Th11Ru12C18 (I-43m): calculated and measured properties

### Volume
| source | value | notes |
|---|---|---|
| expt. | 15.21 Å³/atom | diffraction |
| r²SCAN | 15.36 Å³/atom | calculated |